Calculated properties

With HSE12s, we obtain for a (010)-oriented surface of MgRhSi2 (Cmcm) (t_film = 13.4 Å) a calculated band gap of 0.0 eV.
Calculations on a (010)-oriented surface of Ga5PAs3Sb (Cm) (t_film = 6.0 Å) with PBEsol (remark: doubtful: the gap is so narrow that the bands may be crossed or inverted) yield a calculated band gap of 0.1 eV.
With HISS, we obtain for a (001)-oriented surface of RbCdGeAs2 (P-1) (t_film = 12.2 Å) a calculated band gap of 1.9 eV.
With SCAN, we obtain for Na5SbO5 (C2/m) a calculated band gap of 2.3 eV.
Calculations on a (110)-oriented surface of FeCoPt (I4mm) (t_film = 7.6 Å) with HSE06 yield a calculated band gap of 0.0 eV.
Calculations on the (100) surface of La3Ir (Pnma) (3.7 Å film) with HSE06 yield a calculated band gap of 0.0 eV.
Calculations on a (001)-oriented surface of Sc6Ru5Ge (Immm) (t_film = 6.7 Å) with r2SCAN yield a calculated band gap of 0.0 eV.
With HSEsol, we obtain for RbK5As2 (P3m1) a calculated band gap of 0.6 eV.
With r2SCAN, we obtain for a (11-20)-oriented surface of SrIn2P2 (R-3m) (t_film = 6.1 Å) (remark: doubtful: the gap is so narrow that the bands may be crossed or inverted) a calculated band gap of 0.1 eV.
With HSE06, we obtain for HfTiGe4 (C2/m) a calculated band gap of 0.0 eV.
Calculations on IrCuO4 (I41md) with HSE06 yield a calculated band gap of 0.0 eV.
With HSE06, we obtain for a (110)-oriented surface of TiSnS2Se2 (Imm2) (t_film = 10.2 Å) a calculated band gap of 1.2 eV.
With BEEF-vdW, we obtain for scandium niobate (ScNbO4) (Pnc2) a calculated band gap of 3.4 eV. In the lab, ScNbO4 (monoclinic wolframite-type, P2/c) shows a band gap of 4.8 eV (powder, UV-vis diffuse reflectance).
With HISS, we obtain for a (110)-oriented surface of La4SbSe2S (Imma) (t_film = 12.2 Å) a calculated band gap of 0.0 eV.
Calculations on a (001)-oriented surface of KLiCu2Cl4 (I222) (t_film = 8.0 Å) with LDA yield a calculated band gap of 2.5 eV.
With HISS, we obtain for MnRh2Ga (Fm-3m) a calculated band gap of 0.0 eV.